C6H2Br2N2O (space group P212121) (1 GPa) was studied in BLYP+D3(BJ), where its mean electron effective mass equals 3.86 electron masses.
RbLiH2Br2Cl2 (space group C2) (-2.4% uniaxial strain along [010]) was studied in DFT (r2SCAN), where its mean electron effective mass equals 0.44 electron masses.
Within DFT (r2SCAN), NiMo2Si2 (space group C2/m) (ε_[001] = +1%, uniaxial) is found to have a density of states within about 0.2 eV of the Fermi level of 0.431 states/eV per atom, an energy relative to the unstrained cell of 0.786 meV/atom and a uniaxial stress, positive in tension of 2.080 GPa.
RhCu6 (space group Fmmm) was studied in MACE-MPA-0 (machine-learned potential) (remark: without LO-TO splitting), where its highest zone-center phonon frequency equals 239 cm⁻¹.
Measurements on La2NiO4 (Cmce) find an optical gap of 4.0 eV (for charge-transfer excitations, at an unstated temperature). Within hybrid DFT (HSE06), La2NiO4 (space group Cmce) (remark: doubtful: the run may have ended in a false, metastable or unconverged electronic or spin state) is found to have a calculated band gap of 0.0 eV.
K2NaUCl6 (space group Fm-3m) was studied in DFT (PBEsol), where its largest spin moment on one atom equals 2.610 μB.
TiSe2 (space group R-3m) (4 GPa) was studied in r2SCAN+D3(BJ), where its density of states within about 0.2 eV of the Fermi level equals 0.259 states/eV per atom and its mean Fermi velocity equals 4.016 10⁵ m/s.
ScLiAlSn (space group Pmmm) was studied in SevenNet-l3i5 (machine-learned potential) (remark: doubtful: it relaxed to a cell whose proportions differ from the given one's by over 8%), where its lowest optical phonon at the zone centre (negative if imaginary) equals 109.4 cm⁻¹.
Within optPBE-vdW, GeBiSe3 (space group R-3) is found to have a volume of 29 Å³ per atom.
Within hybrid DFT (HSE06), Sc2Fe17 (space group R-3m) (remark: doubtful: it includes the strain energy of another functional's geometry) is found to have a formation energy of 0.2 eV per atom.
TiSn2S6 (space group R-3) was studied in PET-OMAD-S (machine-learned potential) (remark: doubtful: it includes the strain energy of another functional's geometry), where its formation energy equals -0.7 eV per atom.
TiMnTe4 (space group C2/m) (at 2 GPa) was studied in r2SCAN+rVV10, where its density of states within about 0.2 eV of the Fermi level equals 0.386 states/eV per atom, its spin polarisation near the Fermi level equals 55.64 % and its largest spin moment on one atom equals 3.648 μB.
Within DFT (PBEsol), ordered InSn0.5Ge0.5Te2 (space group P-1) (P2/m-type ordering) is found to have a calculated band gap of 0.0 eV.
Within PET-OMAD-S (machine-learned potential), Ca2CrP3 (space group P-1) (under biaxial strain of -3% in the (001) plane) is found to have a volume of 18 Å³ per atom.
RbTiPO5 (space group Pna21) (at 5 GPa) was studied in DFT (r2SCAN), where its lowest optical phonon at the zone centre (negative if imaginary) equals 48.11 cm⁻¹.
Bi3GaS3Te3 (space group Pm) (+2.4% biaxial strain parallel to (001), zero out-of-plane strain) was studied in r2SCAN+rVV10, where its calculated band gap equals 0.7 eV.
TaNbInC (space group P-3m1) was studied in hybrid DFT (HSE06), where its formation energy equals -0.6 eV per atom.
Within DFT (PBEsol), NiTi (space group P31m) (at 4 GPa) is found to have a density of states within about 0.4 eV of the Fermi level of 1.147 states/eV per atom and a largest spin moment on one atom of 0.002 μB.
Within DD-r2SCANH, C18H10Cl2P2 (space group P21/c) is found to have a calculated smallest direct gap of 4.482 eV.
ScAl2GeNO (space group R-3m) was studied in DFT (PBEsol), where its formation energy equals -1.4 eV per atom.
Ba5As2OSe (space group P4/mmm) was studied in SevenNet-0 (machine-learned potential), where its lowest optical phonon at the zone centre (negative if imaginary) equals -96.06 cm⁻¹.
Within PET-OMat-S (machine-learned potential), Ir2CoPtSi2 (space group P3m1) (remark: without LO-TO splitting) is found to have a highest zone-center phonon frequency of 359 cm⁻¹.
Within rVV10, TiCo6Pt5 (space group Cmmm) is found to have a density of states within about 0.4 eV of the Fermi level of 1.189 states/eV per atom, a spin polarisation near the Fermi level of -52.75 % and a largest spin moment on one atom of 1.543 μB.
CoPtPdNi5 (space group P4/mmm) (ε_[110] = +1%, uniaxial) was studied in SevenNet-l3i5 (machine-learned potential), where its volume equals 12 Å³ per atom.